r²SCAN+rVV10 predicts that Sn2Se2S [Pm, No. 6] has a volume per atom of 25.1 Å³ per atom. DFT-r2SCAN gives CsK4CuO2Se [P4/mmm, No. 123] ([001] axis strained uniaxially by -0.75%) a volume per atom of 29.0 Å³ per atom. DFT-HSE06 predicts that LaOs2Si2 (lanthanum osmium silicide) [I4/mmm, No. 139] has a volume per atom of 17.8 Å³ per atom. r²SCAN+rVV10 predicts that Y2RuPtZn [Imm2] has a volume per atom of 19.9 Å³ per atom. DFT-r2SCAN gives ordered TcAs1.5P2.5 [P1, No. 1] a volume per atom of 17.2 Å³ per atom. DFT (LDA) predicts that ordered PbGe0.5Si0.5 [P3m1, No. 156] has a volume per atom of 27.7 Å³ per atom. DFT-r2SCAN gives CuGePTe [R3m, No. 160] a volume per atom of 23.1 Å³ per atom. SevenNet-l3i5+D3(BJ) (machine-learned potential) predicts that LiAuC2 [P-6m2] has a volume per atom of 15.7 Å³ per atom. PBEsol+U gives ZrNH [F-43m, No. 216] a volume per atom of 10.3 Å³ per atom. DFT-r2SCAN gives ordered Ti0.5Zr0.5 [Pmma, No. 51] (remark: doubtful: it relaxed to a cell whose proportions differ from the given one's by over 8%) a volume per atom of 20.4 Å³ per atom. r²SCAN+rVV10 predicts that GeSb2Te4 [R3m] has a volume per atom of 31.5 Å³ per atom. DFT-r2SCAN gives Cu2MgIn2Se5 [Cm] a volume per atom of 24.9 Å³ per atom. DFT-PBEsol gives TaZr2Mn intermetallic [Immm, No. 71] a volume per atom of 17.5 Å³ per atom. DFT-PBEsol predicts that cubic calcium metasilicate perovskite ([001] axis strained uniaxially by +1%) has a volume per atom of 9.2 Å³ per atom. In the lab, unstrained CaSiO3 (P-1) shows a volume of 12.18 Å³/atom (diffraction). DFT-HSE06 gives MgCoMn3O8 (magnesium cobalt manganese oxide) [P63mc, No. 186] (remark: not the ground state) a volume per atom of 10.1 Å³ per atom. DFT-r2SCAN gives CaIrFeGe2 (calcium iridium iron germanide) [F222, No. 22] a volume per atom of 17.6 Å³ per atom. r²SCAN+SOC gives In5GaP5As [P3m1, No. 156] (biaxial ε∥ = -2%, (11-20) plane) a volume per atom of 24.6 Å³ per atom. DFT-r2SCAN predicts that ordered HfTa0.5Nb0.5C2 [P2/m, No. 10] has a volume per atom of 11.8 Å³ per atom. HISS predicts that Ca2VO3 [Immm] (-1.6% uniaxial strain along [010]) has a volume per atom of 12.2 Å³ per atom. DFT-HSE06 predicts that BaMgAuAg [R3m] has a volume per atom of 28.3 Å³ per atom. r²SCAN+D4 predicts that B2NP [P-4m2, No. 115] ([001] axis strained uniaxially by +1%) has a volume per atom of 8.7 Å³ per atom. PET-MAD-S 1.6 (machine-learned potential) gives ScY4N5 (scandium yttrium nitride) [I4/m, No. 87] a volume per atom of 14.1 Å³ per atom. DFT-PBEsol predicts that PrAlO3 [R-3c] has a volume per atom of 10.5 Å³ per atom. As measured, PrAlO3 (R-3c) has a volume of 10.78 Å³/atom (diffraction). PBEsol+D3(BJ) gives Ga2AlN3 (gallium aluminum nitride) [I-4m2, No. 119] a volume per atom of 11.0 Å³ per atom.